DFT results

Experimentally, AlN (wurtzite, P63mc) has an electron affinity of 1.9 eV (298 K). PBEsol+D3 gives the (110) surface of AlN (F-43m) (7.8 Å film) an electron affinity of 3.24 eV. PBEsol gives the HfGeO4(0 0 1) surface (I4_1/a) (film thickness 10.5 Å) an electron affinity of 3.99 eV. PW91 gives the wurtzite MgSe(11-20) surface (P6_3mc) (film thickness 8.4 Å) an electron affinity of 3.25 eV. PBEsol predicts that the ScIn2Al3N6(10-10) surface (P31m) (film thickness 14.8 Å) has an electron affinity of 3.76 eV. LDA predicts that a sheet of WS2 (under +1.2% of biaxial strain in its plane) has an electron affinity of 4.23 eV. PBEsol predicts that the Al2AsBi(11-20) surface (R3m) (film thickness 4.2 Å) has an electron affinity of 3.63 eV. PBE+D3(BJ) predicts that a sheet of TiSnSe4 (P21/m) (1 layer) has an electron affinity of 5.29 eV. PBE+D3(BJ) gives a two-dimensional structure of InSbSTe2 (R3m) (1 monolayer) (remark: doubtful) an electron affinity of 5.24 eV. HSE06 gives a (100)-oriented slab of ZrO2 (t ≈ 9 Å, outermost Zr atoms replaced with Hf) an electron affinity of 1.64 eV. HSE06 predicts that the (010) surface of GeSiO4 (Cmmm) (12.4 Å film) has an electron affinity of 5.23 eV. In the lab, the (10-10) surface of ZnO (P63mc) shows an electron affinity of 4.6 eV ((10-10) face). PBEsol gives the wurtzite ZnO(10-10) surface (film thickness 11.4 Å) an electron affinity of 5.05 eV. Experimentally, SnS2 (P-3m1) has an electron affinity of 4.16 eV (single crystal, 300 K, slight surface contamination, possible band bending, XPS and IPES). PBE0@PBE predicts that a two-dimensional structure of 4H-SnS2 (2-layer) has an electron affinity of 4.70 eV. PBEsol gives the (100) surface of In3PAsSb (Imm2) (8.9 Å film) an electron affinity of 4.04 eV. Measurements on HfO2 (phase not stated) find an electron affinity of 2.5 eV. HSE06@PBE predicts that the monoclinic HfO2(0 1 0) surface (film thickness 10.4 Å) has an electron affinity of 1.55 eV. PBE predicts that the Ag4GeCS6(0 1 0) surface (Cm) (film thickness 17.7 Å) has an electron affinity of 4.71 eV. HSE06@PBE gives the (010) surface of Cd4SSe3 (Cm) (6.5 Å film) an electron affinity of 3.95 eV. PBEsol gives the (11-20) surface of rhombohedral BiAlO3 (R3c) (5.4 Å film) an electron affinity of 2.11 eV. PBEsol predicts that the ordered In0.5Al0.5N(11-20) surface (P3m1) (film thickness 8.3 Å) has an electron affinity of 4.35 eV. LDA gives the ilmenite-type ZnSnO3(0001) surface (film thickness 9.5 Å) an electron affinity of 5.40 eV. HSEsol predicts that the La4N2Se3(1 0 0) surface (Pnnm) (film thickness 10.8 Å) has an electron affinity of 3.32 eV. r2SCAN gives the YB6(1 1 1) surface (Pm-3m) (film thickness 4.7 Å) an electron affinity of 4.36 eV. rev-vdW-DF2 predicts that a two-dimensional structure of 3R-MoSe2 (R3m) (1 monolayer) has an electron affinity of 4.02 eV. r2SCAN+D3(BJ) gives the B1 NaH(1 1 0) surface (film thickness 10.2 Å) an electron affinity of 0.89 eV. PBEsol predicts that a two-dimensional structure of GeBi2Te4 (remark: doubtful) has an electron affinity of 4.81 eV.